Simulation summary

formula; symmetry; case; method; remark; result; lab value
FeNi4Ga3; P4/mmm; -; DFT (PBEsol); -; net magnetic moment μ 0.41 μB/atom; -
AlNiPtRu; #216; -; DFT (PBEsol); -; avg. Fermi velocity v_F 1.635 10⁵ m/s; -
Al3Ga2P8Sc3; #35; -0.8% (001) biaxial strain; PET-MAD-S 1.6 (machine-learned potential); -; volume 22.4 A^3/atom; -
NZr3; #182; -; r2SCAN+rVV10; doubtful: the average over energy may be far from the value at the Fermi level itself, and can even change the other way; electronic density of states near the Fermi level (within about 0.2 eV) 0.532 states/eV per atom; -
Mn2Ir3Zn; P4/mmm; -; DFT (PBEsol); not the ground state; net magnetic moment μ 0.26 μB/atom; -
N4NbTiV2; #123; +2% (110) biaxial strain; DFT (PBEsol); -; "electronic density of states near the Fermi level (within about 0.2 eV) 0.715 states/eV per atom; energy difference ΔE with respect to the unstrained lattice 15.22 meV per atom; average in-plane normal stress (+ tensile, − compressive) 13.05 GPa"; -
CoFe6Ni; #65; -; hybrid DFT (HSE06); -; "electronic density of states near the Fermi level (within about 0.2 eV) 0.390 states/eV per atom; spin polarization around the Fermi energy -51.82 %; largest on-site spin moment 2.972 μB"; -
AuPbSeF; P4/nmm; -; DFT (PBEsol); -; "C13 60.65 GPa; C33 77.04 GPa; C44 26.44 GPa; Poisson's ratio (Voigt–Reuss–Hill average) 0.349; longitudinal wave speed c_L in a polycrystal 3.156 km s⁻¹; v_t (polycrystal) 1.520 km s⁻¹"; -
Mo3Nb2W4; #164; -; SevenNet-0 (machine-learned potential); -; bulk modulus 266 GPa; -
B8CrFe; #31; pressurized to 8 GPa; SevenNet-0 (machine-learned potential); -; volume 7.0 A^3/atom; -
Heusler Ag2GdIn; -; -; mBEEF; -; net magnetic moment μ 1.82 μB/atom; -
CuO6Y3; #2; -; DFT (r2SCAN); -; computed VBM–CBM gap 1.13 eV; -
SnTe10Zr4; #12; -; r2SCAN+D3(BJ); -; electronic density of states near the Fermi level (within about 0.4 eV) 0.287 states/eV per atom; -
In4NAs2Sb; R3m; -3% uniaxial strain along [0001]; hybrid DFT (HSE06); -; computed VBM–CBM gap 0.00 eV; -
PbSnTi4; #187; -; DFT (r2SCAN); -; formation energy from the elements -0.24 eV/atom; -
CsRbReO4; I-4; -; DFT (r2SCAN); -; "calculated density 3.803 g cm⁻³; mean NN distance 2.109 Å; length of lattice vector a 6.848 Å; cell length c 8.724 Å; average distance from the Re site to its 4 nearest neighbors 1.791 Å"; -
Cs2I6W; #225; -; PET-OMat-S (machine-learned potential); -; bulk modulus 5 GPa; -
hexagonal delafossite CuO2Sc; -; sheared by +3% between the [11-20] and [1-100] axes; hybrid DFT (HSE06); -; "computed minimum direct energy gap 3.792 eV; energy difference ΔE with respect to the unstrained lattice 2.805 meV per atom; τ_shear 2.326 GPa"; unstrained CuO2Sc (3-layer polytype, R-3m): optical gap = 3.88 eV (powder, UV-vis absorption spectra)
SeTe7V4; #156; -; r2SCAN+rVV10; -; net magnetic moment μ 0.33 μB/atom; -
Ag2Te; #63; -; DFT (PBEsol); -; computed VBM–CBM gap 0.00 eV; Ag2Te (P21/c): band gap = 0.01 eV (absorption derived from THz-to-UV reflectivity)
AgCdInMgS4; #8; -; DFT (PBEsol); -; "strong optical absorption onset E_onset at 10 μm⁻¹ 2.823 eV; optical reflectance for 589 nm light 21.09 %; n at 589 nm 2.668; imaginary part of the refractive index at 589 nm 0.264; n at 193 nm 2.308; imaginary part of the refractive index at 193 nm 1.647"; -
C14H10N4O4; #2; pressurized to 1 GPa; HSE06+D3; -; computed VBM–CBM gap 4.21 eV; -
NNbTa; #8; (001) plane strained biaxially by +1.5%, remaining dimensions unchanged; PET-OMAD-S (machine-learned potential); -; "energy difference ΔE with respect to the unstrained lattice 9.658 meV per atom; average in-plane normal stress (+ tensile, − compressive) 7.599 GPa"; -
CoFe4Mn4; #139; -; DFT (r2SCAN); -; electronic density of states near the Fermi level (within about 0.2 eV) 1.679 states/eV per atom; -
Ag4InGaB2S8; C2; -; hybrid DFT (HSE06); -; "calculated density 4.749 g cm⁻³; mean NN distance 2.146 Å; length of lattice vector a 7.972 Å; lattice parameter b 9.825 Å; cell length c 7.983 Å; cell angle beta (conventional cell) 90.01 degrees"; -
Hg2SSe; #115; -; rSCAN; -; computed VBM–CBM gap 0.00 eV; -
O6Ta2Zn; #5; -; MN12-SX; -; computed VBM–CBM gap 5.69 eV; O6Ta2Zn (Pbcn): band gap = 4.36 eV
CoO; P42/mmc; -; AM05; doubtful; net magnetic moment μ 0.28 μB/atom; -
NaCl-type LaN; -; pressurized to 6 GPa; DFT (r2SCAN); -; volume 17.9 A^3/atom; LaN (Fm-3m) at ambient pressure: volume = 18.30 Å³/atom (diffraction)
Fe2TeS6; P42/mnm; at 10 GPa; DFT (r2SCAN); -; volume change -14.10 %; -
Au2GaPb2; Cmc21; -; HISS; -; electronic density of states near the Fermi level (within about 0.2 eV) 0.237 states/eV per atom; -
Cu2In2Se5Zn; #8; -; DFT (PBEsol); -; formation energy from the elements -0.45 eV/atom; -